Task: estimate the GGA-PBEsol result for the Ta-Ni-Pt compound Ta6NiPt3 (Amm2).
Answer: lowest optical phonon frequency at Γ (imaginary shown as negative) 21.43 cm⁻¹

Task: estimate the SevenNet-0 (machine-learned potential) result for the Sc-Ni-Ag compound Sc2NiAg (P4/mmm).
Answer: lowest optical phonon frequency at Γ (imaginary shown as negative) 85.13 cm⁻¹

Task: estimate the r²SCAN result for Li2O (lithium oxide) (Fm-3m) (+2.25% [001]/[110] shear strain).
Answer: lowest optical phonon frequency at Γ (imaginary shown as negative) 440.1 cm⁻¹, direction-averaged optical dielectric constant 2.736 and orientationally averaged refractive index in the long-wavelength limit 1.654
Measurements on unstrained Li2O (Fm-3m) find an electronic permittivity of 2.68 (infrared reflectivity) and a refractive index of 1.644 (at 589 nm, handbook value).

Q: What does HISS+SOC give for CaCl6RbSb (P312)?
A: The lowest optical phonon frequency at Γ (imaginary shown as negative) is 31.49 cm⁻¹.

Q: What does r²SCAN give for ordered Ga0.5Al0.5As0.5P0.25Sb0.25 (P2)?
A: The lowest optical phonon frequency at Γ (imaginary shown as negative) is 76.76 cm⁻¹.

Task: estimate the HSE06+D3(BJ) result for Cu2TiSnO6 (copper titanium tin oxide) (Pmm2) (remark: not the ground state).
Answer: lowest optical phonon frequency at Γ (imaginary shown as negative) -79.12 cm⁻¹

Q: What does GGA-PBEsol give for AsCl6KMg (P312) (fixed KMgSbCl6 cell)?
A: The lowest optical phonon frequency at Γ (imaginary shown as negative) is 53.99 cm⁻¹, the direction-averaged optical dielectric constant is 3.109, the orientationally averaged refractive index in the long-wavelength limit is 1.763 and the double refraction (n_e − n_o) is -0.174.

Q: What does r²SCAN give for ordered Hf0.25Zr0.5Ti0.25O2 (Pm) (+3% (001) biaxial strain, out-of-plane dimension fixed)?
A: The lowest optical phonon frequency at Γ (imaginary shown as negative) is -181.6 cm⁻¹, the direction-averaged optical dielectric constant is 3.189 and the orientationally averaged refractive index in the long-wavelength limit is 1.786.